In the lab, SrAl4O7 (C2/c) shows an optical gap of 5.11 eV (powder, doped with 15% Dy3+, combustion synthesis, UV absorption). According to HSE06@PBE, strontium dialuminate (C2/c) has a calculated lowest direct band-gap energy E_dir of 5.588 eV. Experiment gives PbSnO3 (Fd-3m) a band gap of 2.8 eV (powder, UV-vis diffuse reflectance). According to DFT-PBE, PbSnO3 (R3m) has a calculated lowest direct band-gap energy E_dir of 1.741 eV. According to HSE06@PBE, ordered Sn0.5Si0.5C (P-4m2) ((100) biaxial strain, ε = +1%) has a calculated lowest direct band-gap energy E_dir of 2.754 eV. At the DFT-PBE level, a 2D sheet of HfSSe shows a calculated lowest direct band-gap energy E_dir of 1.627 eV. At the DFT-r2SCAN level, ordered Zr0.5Hf0.5O2 (I-4m2) (at the lattice parameters of ZrTiO4) shows a calculated lowest direct band-gap energy E_dir of 5.031 eV. At the PBE0 level, Ba3CdP2O (P4/mmm) shows a calculated lowest direct band-gap energy E_dir of 2.058 eV. According to optB88-vdW, ZrRuN2 (R-3m) (under uniaxial strain of +3% in the [11-20] direction) has a calculated lowest direct band-gap energy E_dir of 0.734 eV. At the HSE06@PBE level, Ag2ZnC4N4S4 (C2/c) shows a calculated lowest direct band-gap energy E_dir of 4.351 eV. According to GLLB-SC, TiSn3S6Se2 (Cm) has a calculated lowest direct band-gap energy E_dir of 0.865 eV. According to DFT (LDA), Mo2SSe2Te (Pm) (under uniaxial strain of -3% in the [010] direction) has a calculated lowest direct band-gap energy E_dir of 0.913 eV. At the HSE06@PBE level, ordered Hg0.5Zn0.5S (P63mc) (+2.4% strain along [11-20], no Poisson relaxation) shows a calculated lowest direct band-gap energy E_dir of 1.295 eV. At the GFN1-xTB (tight binding) level, Si3Ge2C3 (Cmm2) ((001) biaxial strain, ε = +0.75%) shows a calculated lowest direct band-gap energy E_dir of 0.383 eV. At the DFT-r2SCAN level, Y2TaNbO8 (C2) (+1.5% uniaxial strain along [001]) shows a calculated lowest direct band-gap energy E_dir of 4.402 eV. At the GLLB-SC level, NaAgCl2 (P-3m1) shows a calculated lowest direct band-gap energy E_dir of 3.463 eV. In experiments on HfO2 (phase not stated), the smallest direct gap is 5.9 eV. At the GW (G0W0 from PBE) level, hafnium oxide (P42/nmc) shows a calculated lowest direct band-gap energy E_dir of 6.138 eV. At the GW (G0W0 from PBE) level, AlBN2 (P3m1) ((0001) biaxial strain, ε = -2%) shows a calculated lowest direct band-gap energy E_dir of 6.778 eV.